compound  symmetry  system  method  calculated energy gap [eV]  expt.
GeP₂  Pa-3  -  HSE06  0.00  -
BeZn3Te4  P-4m2  -  GW (G0W0@r2SCAN)  2.88  -
ScZrN  P-6m2  +1.5% biaxial strain in the (11-20) plane  r2SCAN+SOC  0.00  -
Sn2PbSi  P-6m2  -3% uniaxial strain along [0001], other dimensions held  HSE06  0.00  -
Cd₄Zn₃S₅Te₂  R3m  -0.5% isotropic strain within the (0001) plane  HISS  0.79  -
BaZrN₂  P4/nmm  at 16 gigapascals  HSE06  1.87  BaZrN2 (P4/nmm) at ambient pressure: band gap 1.97 eV (polycrystal, optical absorption edge)
Ga5P4Sb  I-4  -  PBEsol+D3(BJ)  1.29  -
ZnAl₂Se₃S  Cm  -  GGA-PBEsol  2.08  -